Calculated properties

Compound	Symmetry	Case	Method	Remark	Result	measured
rock-salt SrTe	-	+1.6% (001) biaxial strain, out-of-plane dimension fixed	GW (G0W0 from PBE)	-	calculated band-gap energy 2.9 eV	unstrained SrTe (Fm-3m): smallest direct gap 3.6 eV (optical spectroscopy)
rock-salt SnAs	Fm-3m	uniaxial strain ε = +2% along [001]	SevenNet-0 (machine-learned potential)	-	strain energy per atom 3.696 meV atom⁻¹; uniaxial stress σ (positive in tension) 2.338 GPa	-
TaHfC2	P4/mmm	-	PET-MAD-S 1.6 (machine-learned potential)	-	formation energy per atom -0.9 eV per atom	-
hcp Re	P63/mmc	at 8 GPa	PET-OMAD-S (machine-learned potential)	-	V/N 14 A^3/atom	Re (P63/mmc) at ambient pressure: volume 14.71 Å³/atom (diffraction)
ZrTi2C3	Immm	-	PBEsol	-	V/N 11 A^3/atom	-
Mg3ZnO4	P4/mmm	-2.4% (001) biaxial strain, out-of-plane dimension fixed	PBE	-	calculated band-gap energy 2.8 eV	-
half-Heusler HfPtGe	-	-1% isotropic strain within the (110) plane	PBEsol	-	ρ_calc 13.12 g cm⁻³; mean distance to the closest neighbouring atom 2.626 angstrom; shortest center-to-vertex distance in the Hf coordination polyhedron 2.630 angstrom; largest Hf–ligand distance in the first coordination shell 2.644 angstrom; out-of-plane strain normal to (110) 0.880 %	-
GaAlO3	R3m	+0.5% isotropic strain within the (0001) plane	rev-vdW-DF2	doubtful	directionally averaged lattice thermal conductivity κ_L at room temperature 4.048 W m⁻¹ K⁻¹; κ_L perpendicular to c at room temperature 4.983 W m⁻¹ K⁻¹; c-axis phonon thermal conductivity κ_ph at room temperature 2.176 W m⁻¹ K⁻¹; Tr(κ_L)/3 at room temperature with zero isotopic mass variance 4.054 W m⁻¹ K⁻¹	-
MgZnO2	P-6m2	+2% uniaxial strain along [1-100]	PET-OMat-S (machine-learned potential)	-	V/N 12 A^3/atom	-
zinc-blende BeSe	F-43m	-	PBEsol	-	V/N 17 A^3/atom	-
LaAl2Ge2	P-3m1	-	PBEsol	-	ρ × λ parallel to the c axis 57.76 10⁻¹⁶ Ω m²	-
BaSr3Te4	Pm-3m	-	PBEsol	-	shear sound speed (polycrystalline) 2.021 km s⁻¹; θ_D^el 199.2 K	-
ScInN2	P4/mmm	-	HSE06	-	calculated band-gap energy 1.7 eV	-
NbMoN2	Pmm2	-	PET-OMat-S (machine-learned potential)	-	Hill-averaged shear modulus G_H 182.1 GPa; VRH Young's modulus 463.8 GPa; Poisson's ratio ν_H in the Hill approximation 0.273; longitudinal acoustic velocity (polycrystalline average) 8.295 km s⁻¹; shear sound speed (polycrystalline) 4.634 km s⁻¹; θ_D^el 698.9 K	-
CdZn2S3	I-4m2	-	PBEsol	-	hole conductivity effective mass (directional harmonic mean) 0.331 mₑ	-
Pb3STe2	P-3m1	-	PET-OMAD-S (machine-learned potential)	-	formation energy per atom -0.4 eV per atom	-
B1 BaS	-	-	PBE	-	V/N 33 A^3/atom	volume 32.58 Å³/atom (diffraction)
Ru2Al3	I4/mmm	-	PBEsol	doubtful	electronic density of states near the Fermi level (within about 0.2 eV) 0.275 states/eV per atom	-
δ-WC	-	-	PBE	-	V/N 10 A^3/atom	volume 10.38 Å³/atom (300 K, diffraction)
beta-SrCN2	-	-	mBJ	-	CBM effective mass 0.87 mₑ	-
ZrVWC2	R3m	-	r2SCAN	-	lowest zone-centre optic mode frequency (negative when imaginary) 116.2 cm-1	-
cubic GaN	-	-	PBEsol	-	Hill-averaged shear modulus G_H 105.2 GPa; VRH Young's modulus 266.0 GPa; single-crystal elastic constant C11 270.0 GPa; single-crystal elastic constant C12 147.1 GPa; single-crystal elastic constant C44 150.8 GPa	C11 285 GPa (4.7 K, picosecond acoustics); GaN (F-43m): Young's modulus 293 GPa (film, Berkovich nanoindentation), C12 149 GPa (film, 515 nm, 295 K, surface Brillouin scattering), C44 157.7 GPa (film, 515 nm, 295 K, surface Brillouin scattering); GaN (wurtzite, P63mc): shear modulus 121 GPa (single crystal, indentation)
Al2PSb	P-4m2	uniaxial strain ε = +2.4% along [110]	PBEsol+D3(BJ)	-	strain energy per atom 2.853 meV atom⁻¹; uniaxial stress σ (positive in tension) 1.685 GPa	-
InGa2AlP4	P-42m	-	PET-OMAD-S (machine-learned potential)	without LO-TO splitting	highest phonon wavenumber at q = 0 (without LO–TO splitting) 412 cm-1	-
kotulskite (PdTe)	P6_3/mmc	at p = 1 GPa	PBE	-	electronic density of states near the Fermi level (within about 0.2 eV) 0.491 states/eV per atom; Fermi velocity averaged over the Fermi surface 5.845 10⁵ m/s	-
orthorhombic Ca2Si	Pnma	-	PET-OMAD-S (machine-learned potential)	-	B_0 37 GPa	-
WVSi4	P4/mmm	-	PBE	-	V/N 13 A^3/atom	-
CsRbF2	P4/mmm	-	PBE	-	mixing energy relative to CsF and RbF in the Fm-3m structure 15.26 meV atom⁻¹	-
ZrCoBi	F-43m	-	PET-OMAD-S (machine-learned potential)	-	longitudinal acoustic velocity (polycrystalline average) 4.519 km s⁻¹; shear sound speed (polycrystalline) 2.530 km s⁻¹; θ_D^el 312.7 K	longitudinal speed of sound 4.613 km/s (polycrystal, 295 K, ultrasonic speeds of sound), transverse speed of sound 2.558 km/s (polycrystal, 295 K, ultrasonic speeds of sound), Debye temperature 314 K (polycrystal, 295 K, from elastic constants, ultrasonic speeds of sound)
L12 YPt3	-	-	r2SCAN	without LO-TO splitting	highest phonon wavenumber at q = 0 (without LO–TO splitting) 197 cm-1	-
hcp Zn	P6_3/mmc	-	LDA	-	ρ × λ parallel to the c axis 8.407 10⁻¹⁶ Ω m²	-
Nb2ZrC3	P-3m1	-	PBEsol	-	ρ × λ parallel to the c axis 11.25 10⁻¹⁶ Ω m²	-